{"compound": "delafossite copper tantalum nitride", "space_group": "R-3m", "method": "DFT-HSE06", "calculated band gap [eV]": 1.53, "measured": "band gap = 1.5 eV (delafossite, powder, diffuse reflectance)"}
{"compound": "Cs2GeCl4", "space_group": "Cmcm", "method": "r2SCAN+rVV10", "density ρ [g/cm3]": 3.36, "E_compound − E_competing phases [meV/atom]": 15, "cohesion energy [eV/atom]": 3.35}
{"compound": "AlLaLi2", "space_group": "Fm-3m", "method": "DFT-r2SCAN", "density ρ [g/cm3]": 3.48, "E_compound − E_competing phases [meV/atom]": 21, "cohesion energy [eV/atom]": 2.88, "N(EF) [per eV per atom]": 0.23}
{"compound": "HgTl2GeTe4", "space_group": "I-42m", "method": "r2SCAN+rVV10", "remark": "without LO-TO splitting", "top zone-centre optical mode [cm-1]": 216}